First-principles data

Calculations on Ti2W in P21/m with r2SCAN yield a ρλ along the worst axis of 16.9 ×10⁻¹⁶ Ω m² and a transport spin polarization of 16 %.
Calculations on Y8ZnTe4S3 in R-3m with HSE06 yield a computed band gap of 0.0 eV.
Calculations on Ca3Cu2Ga7 in R-3m with r2SCAN yield a bulk elastic modulus of 69 GPa.
With r2SCAN, we obtain for Co2ZrGa in P63/mmc a magnetization M of 0.0 μ_B/atom.
With HSE06, we obtain for titanium trisulfide in Cmcm a computed band gap of 1.0 eV. Experiment gives TiS3 (P21/m) a band gap of 0.9 eV (77 K, photocurrent spectroscopy).
With r2SCAN shifted to the HSE06 gap, we obtain for Ba2OF2 in Ibam a RI (long-wavelength limit) of 1.66, a high-frequency dielectric constant of 2.77, a n at 589 nm of 1.69, a Δn(λ → ∞) of 0.027, a refractive-index anisotropy at 589 nm of 0.030 and an Abbe no. of 41.
With r2SCAN, we obtain for Pt2Ga2O7 in Fd-3m a bulk elastic modulus of 225 GPa.
Calculations on TiMnPt2Ga2 in P-3m1 with r2SCAN yield a Vzz(Ti) of -5.29 ×10²¹ V/m², a η of the EFG at Ti of 0.00, an unsigned quadrupole coupling constant (QCC) of Ti of 31.6 MHz, a maximum titanium nuclear quadrupole resonance (NQR) frequency of 6.78 MHz, a Vzz(Mn) of -2.69 ×10²¹ V/m² and a η of the EFG at Mn of 0.00.
With r2SCAN, we obtain for La2Bi2Ti3O12 in Fmm2 a mean atoms-in-molecules (AIM) basin volume for La of 17.2 Å^3, a mean atoms-in-molecules (AIM) basin volume for Bi of 19.2 Å^3, a mean atoms-in-molecules (AIM) basin volume for Ti of 6.8 Å^3 and a mean atoms-in-molecules (AIM) basin volume for O of 12.6 Å^3.
Calculations on CaLa2Ni6Pt3 in R-3m with r2SCAN yield a DOS at EF with SOC of 0.55 per eV per atom and a cohesive energy with SOC of 4.86 eV atom⁻¹.
Calculations on Ni5VO4(BO3)2 in Pmc21 with r2SCAN+U yield an O 2p electron count per atom (filled states) of 5.1 and an EF-referenced center of mass of the occupied O 2p partial DOS of -4.39 eV.
Calculations on AmOF in R-3m with r2SCAN yield an average electron effective mass of 12.00 m₀.
Calculations on Pt2RhGe in P4/mmm with r2SCAN yield a real permittivity ε′ at 633 nm of 21 and an imaginary dielectric function ε2(633 nm) of 46.
Calculations on NbW6Mo5 in Immm with r2SCAN yield an interband imaginary permittivity ε″ at 0.5 eV of 47, an interband imaginary permittivity ε″ at 0.75 eV of 29, an interband imaginary permittivity ε″ at 1 eV of 26, an interband imaginary permittivity ε″ at 1.25 eV of 25, an interband imaginary permittivity ε″ at 1.5 eV of 29 and an interband imaginary permittivity ε″ at 2 eV of 25.
Calculations on C7H14N4O5S in P1 with r2SCAN+rVV10 yield a C 2p electron count per atom (filled states) of 2.4, an occupied C 2p band centre relative to the VBM of -5.93 eV, a H 1s electron count per atom (filled states) of 0.5, an occupied H 1s band centre relative to the VBM of -6.40 eV, an O 2p electron count per atom (filled states) of 4.7 and an occupied O 2p band centre relative to the VBM of -4.44 eV.
With r2SCAN+U+rVV10 shifted to the HSE06 gap, we obtain for TlMnBr4 in P-1 a RI (long-wavelength limit) of 2.46, a high-frequency dielectric constant of 6.04, a n at 589 nm of 2.05, a Δn(λ → ∞) of 0.649, a refractive-index anisotropy at 589 nm of 1.031 and a direct absorption onset at α = 1 μm⁻¹ of 1.16 eV.
With r2SCAN, we obtain for cadmium metaphosphate in C2/c a closest P–O contact distance of 1.47 Å and a closest Cd–O contact distance of 2.20 Å.
With r2SCAN+U shifted to the HSE06 gap, we obtain for ZnMn2F6 in Pnnm a direct absorption onset at α = 1 μm⁻¹ of 5.66 eV, a computed E_onset − Eg of 0.87 eV, a direct absorption onset at α = 10 μm⁻¹ of 7.14 eV, an absorption coefficient at 589 nm from direct transitions of 0.00 per μm and a limiting efficiency of a 0.5-micrometre-thick solar cell based on the direct absorption spectrum of 0.0 %.
With r2SCAN, we obtain for Y6CoIn2 in Imm2 a μ_In of -0.07 μB.
With r2SCAN, we obtain for Al8O5(BO4)(BO3)3 in C2/m a G-modulus of 94.4 GPa, a Young's modulus of 236 GPa, a lateral contraction ratio ν of 0.25, a volumetric mass density of 2.96 g/cm³, a bulk modulus under hydrostatic loading of 155 GPa and a universal anisotropy index (5G_V/GR + KV/KR − 6) of 0.37.
Calculations on Pt4Au in Immm with r2SCAN yield a Pt 5d contribution to N(EF) in states per eV per Pt atom of 1.69 and an Au 5d contribution to N(EF) in states per eV per Au atom of 0.35.
With r2SCAN, we obtain for ZrTa2Co9 in R-3m a volumetric mass density of 10.7 g/cm³.
With r2SCAN+U, we obtain for LTT Pr2NiO4 an elastic stiffness constant C11 of 155 GPa, an elastic stiffness constant C12 of 135 GPa, an elastic stiffness constant C13 of 110 GPa, an elastic stiffness constant C33 of 289 GPa, an elastic stiffness constant C44 of 73.7 GPa and an elastic stiffness constant C66 of 109 GPa.
Calculations on RbHoSe2 in R-3m with r2SCAN+rVV10 yield an elastic stiffness constant C11 of 82.6 GPa, an elastic stiffness constant C12 of 22.0 GPa, an elastic stiffness constant C13 of 25.2 GPa, an elastic stiffness constant C33 of 75.2 GPa, an elastic stiffness constant C44 of 28.3 GPa and an elastic stiffness constant C14 of 11.3 GPa.